Crystal; Symmetry; Case; Functional; Remark; Mean atomic volume [A^3/atom]; expt.
ScRhGe; P-62m; +1.6% uniaxial strain along [11-20]; HSE06; -; 16.4; -
SrGe2P2; No. 166; +1.5% uniaxial strain along [0001]; r²SCAN+rVV10; -; 22.0; -
Co3Ni3In2; No. 160; -; PET-OMat-S (machine-learned potential); -; 13.2; -
Sn3TiSSe7; No. 8; -; rev-vdW-DF2; -; 25.8; -
Lu2Cu2SrPbS6; No. 38; -1.5% uniaxial strain along [100]; r2SCAN; -; 20.8; -
Po; P3221; -; SCAN+rVV10; doubtful: it relaxed to a cell whose proportions differ from the given one's by over 8%; 35.3; Po (Pm-3m): volume = 37.43 Å³/atom (283 K, diffraction)
RbZnAuTe2; No. 67; -; HSE06; -; 34.4; -
CsCoS2; No. 160; -; rVV10; -; 21.4; -